Computed values

We ran SevenNet-l3i5 (machine-learned potential) on RbKMgGeO4 [I-4] and found that its elastic constant C44 is 18.87 GPa, its highest zone-centre vibration of the computed cell is 752.6 cm⁻¹, its energy of mixing from K2MgGeO4 and Rb2MgGeO4 in the I-4 structure is 9.876 meV/atom, its Poisson's ratio (Hill average) is 0.343, its longitudinal speed of sound in a polycrystal is 4.763 km/s and its transverse speed of sound in a polycrystal is 2.330 km/s.
When ZrS2 [P63mc, no. 186] (keeping the VS2 lattice) is calculated with r2SCAN+rVV10 (remark: without LO-TO splitting), the highest zone-center phonon frequency is 420 cm-1. Measurements on unstrained ZrS2 (1T trigonal, P-3m1) find a highest zone-centre phonon of 334 cm⁻¹ (300 K, micro-Raman spectroscopy).
We ran DFT-HSE06 on CrRbTeS [Cm, no. 8] and found that its calculated band gap is 1.4 eV.
When Li5H4F [R-3m, no. 166] is calculated with DFT-HSE06, the volume is 8 Å³/atom.
We ran DFT-PBEsol on Ir6PbGe5 [R32] and found that its longitudinal speed of sound in a polycrystal is 4.328 km/s, its transverse speed of sound in a polycrystal is 2.115 km/s and its elastic Debye temperature is 279.7 K.
We ran r2SCAN+SOC on ZnCs2Cl5 [P4/mmm, no. 123] and found that its density of states within about 0.4 eV of the Fermi level is 1.180 states/eV per atom.
When Y2SeSTe [Imm2, no. 44] is calculated with DFT-HSE06, the calculated band gap is 2.4 eV.
We ran DFT-PBEsol on CdCo3O4 [R-3m] (remark: not the ground state) and found that its elastic constant C13 is 148.1 GPa, its elastic constant C33 is 191.8 GPa, its elastic constant C44 is 30.83 GPa, its largest spin moment on one atom is 2.527 μB, its Poisson's ratio (Hill average) is 0.431 and its longitudinal speed of sound in a polycrystal is 5.332 km/s.
We ran DFT-r2SCAN on CsBe4As3 [P4/mmm] and found that its elastic Debye temperature is 362.0 K.
When LaInSe2 [Amm2] is calculated with DFT-PBEsol, the shear modulus (Hill average) is 35.81 GPa, the Young's modulus (Hill average) is 90.44 GPa, the Poisson's ratio (Hill average) is 0.263, the longitudinal speed of sound in a polycrystal is 4.073 km/s, the transverse speed of sound in a polycrystal is 2.310 km/s and the elastic Debye temperature is 259.9 K.
When 3R-WS2 [R3m] (+2.4% uniaxial strain along [1-100]) is calculated with HSE06+D3(BJ), the calculated band gap is 1.4 eV. Measurements on unstrained WS2 (3R, R3m) find an optical gap of 2.07 eV.
When TiLaMg6 [P4/mmm, no. 123] is calculated with DFT-HSE06 (remark: not the ground state), the density of states within about 0.2 eV of the Fermi level is 0.373 states/eV per atom, the spin polarisation near the Fermi level is 4.18 % and the largest spin moment on one atom is 1.621 μB.
We ran DFT-r2SCAN on PdTlRbF3Br [Pm, no. 6] ((001) in-plane biaxial strain of -2%) and found that its volume is 22 Å³/atom.
We ran MACE-MPA-0 (machine-learned potential) on GaIn2Sr6Si3 [C2, no. 5] and found that its formation energy is -0.4 eV/atom.
When Al2S2IBr [Cm] is calculated with PET-OMat-S+D3(BJ) (machine-learned potential), the volume is 28 Å³/atom.
When Zn3MgS2Te2 [C2, no. 5] is calculated with DFT-HSE06, the lowest optical phonon at the zone centre (negative if imaginary) is 69.09 cm⁻¹.
When NiCo2Si3P6 [C2, no. 5] ((010) in-plane biaxial strain of -1.2%) is calculated with SevenNet-0 (machine-learned potential) (remark: doubtful: it relaxed to a cell whose proportions differ from the given one's by over 8%; without LO-TO splitting), the highest zone-center phonon frequency is 457 cm-1.
When LaS2 [C2/m, no. 12] is calculated with DFT-r2SCAN, the lowest optical phonon at the zone centre (negative if imaginary) is 70.60 cm⁻¹.
We ran DD-RSH-CAM on TiZrHfS6 [Cm, no. 8] (uniaxial strain ∥ [010]: +1.2%) and found that its calculated smallest direct gap is 1.588 eV.
When scheelite ZrGeO4 ((100) in-plane biaxial strain of +1.6%) is calculated with PET-OMAD-S (machine-learned potential) (remark: without LO-TO splitting), the highest zone-center phonon frequency is 747 cm-1. As measured, unstrained ZrGeO4 (I41/a) has a highest zone-centre phonon of 802 cm⁻¹ (powder, Raman spectroscopy).
We ran DFT-r2SCAN on Al2ZrZn3Ir6 [Immm, no. 71] and found that its formation energy is -0.7 eV/atom.
When MgP2O6 [C2/m, no. 12] is calculated with DFT-r2SCAN, the volume is 11 Å³/atom.
We ran DFT-r2SCAN on Rh3Nb2Ta [P4/mmm, no. 123] and found that its resistivity times mean free path, ρλ (along c) is 7.072 10⁻¹⁶ Ω m².
When LiAlGe [F-43m] is calculated with MS2, the formation energy is -0.3 eV/atom.